tetragonal Mg1 O2 V1 in I4_1/amd, #141 / r2SCAN+U / volume: 9.7 Å³/atom
triclinic Cl3 H1 O4 S2 in P-1, #2 / r2SCAN+D4 / volume: 18.7 Å³/atom
monoclinic Fe1 La2 Mg1 O6 in C2/m, #12 / r2SCAN+U / volume: 12.0 Å³/atom
BaYFe4O7 in P21 / r2SCAN+U / volume: 13.9 Å³/atom
orthorhombic NdCoO3 in Pnma, #62 / r2SCAN+U / volume: 10.8 Å³/atom [measured: NdCoO3 (Pm-3m): volume 10.72 Å³/atom (diffraction)]
Ba3Pb3V4O16 in R-3m / DFT-r2SCAN / volume: 15.2 Å³/atom
Be6Fe2O9 in Cm / r2SCAN+U / volume: 8.4 Å³/atom
orthorhombic Li2 S2 in Pnma, #62 / DFT-r2SCAN / volume: 19.9 Å³/atom
cubic Ca1 F6 Si1 in Fm-3m, #225 / PBE0 / volume: 15.3 Å³/atom
orthorhombic Cd1 F3 Tl1 in Pnma, #62 / r2SCAN+rVV10 / volume: 16.0 Å³/atom
half-Heusler HfPtPb in F-43m / r2SCAN+rVV10 / volume: 21.9 Å³/atom
Cs2NiFeO4 in Cmc21 / r2SCAN+U / volume: 19.4 Å³/atom
tetragonal CsOH·2H2O in I4mm, #107 / r2SCAN+rVV10 / volume: 10.7 Å³/atom [measured: CsH5O3 (Pca21): volume 11.31 Å³/atom (diffraction)]
monoclinic ordered AgTe0.5S1.5 in Cc, #9 / DFT-PBE / volume: 24.7 Å³/atom [measured: volume 22.90 Å³/atom (diffraction)]
monoclinic As1 S3 in C2, #5 / r2SCAN+rVV10 / volume: 26.1 Å³/atom
tetragonal Bi1 O8 Ta1 Th1 Ti1 in I-4, #82 / DFT-HSE06 / volume: 13.1 Å³/atom
tetragonal Al4 Ni5 Si6 in I4/mmm, #139 / DFT-r2SCAN / volume: 13.6 Å³/atom
orthorhombic C1 F1 La1 N2 in Cmcm, #63 / DFT-HSE06 / volume: 13.2 Å³/atom
hexagonal As1 Cu1 N2 U2 in P6_3/mmc, #194 / DFT-r2SCAN / volume: 16.9 Å³/atom
LuOBr in R-3m / DFT-r2SCAN / volume: 20.6 Å³/atom [measured: LuOBr (P4/nmm): volume 19.73 Å³/atom (293 K, diffraction)]
triclinic Fe4 Mg1 Mo1 O8 in P-1, #2 / r2SCAN+U / volume: 11.0 Å³/atom
hexagonal Ga3 Si1 Sr2 in P-6m2, #187 / DFT-r2SCAN / volume: 24.8 Å³/atom
tetragonal Cl4 Mn1 Rb2 in I4/mmm, #139 / r2SCAN+U+rVV10 / volume: 28.8 Å³/atom [measured: volume 29.40 Å³/atom (diffraction)]
rhombohedral Cl1 O1 Tl1 in R-3m, #166 / rev-vdW-DF2 / volume: 19.3 Å³/atom
Ti5PdSb2 in P-4m2 / DFT-r2SCAN / volume: 17.3 Å³/atom
rhombohedral Ge3 Mn1 O7 in R-3, #148 / r2SCAN+U+rVV10 / volume: 10.9 Å³/atom
trigonal Cs2 F6 Ti1 in P-3m1, #164 / DFT-PBE / volume: 20.0 Å³/atom [measured: volume 18.59 Å³/atom (295 K, diffraction)]
hexagonal Al1 Ca1 Ir3 Lu1 in P-6m2, #187 / DFT-r2SCAN / volume: 17.4 Å³/atom
CrSi2-type WAl2 in P6222 / DFT-r2SCAN / volume: 15.2 Å³/atom
orthorhombic F3 Pb1 Rb1 in Cmcm, #63 / r2SCAN+rVV10 / volume: 19.7 Å³/atom
rhombohedral Ni1 O6 Pb2 Sr1 in R3, #146 / r2SCAN+U / volume: 13.6 Å³/atom
orthorhombic Ba1 Bi2 F8 in Imm2, #44 / DFT-PBE / volume: 15.2 Å³/atom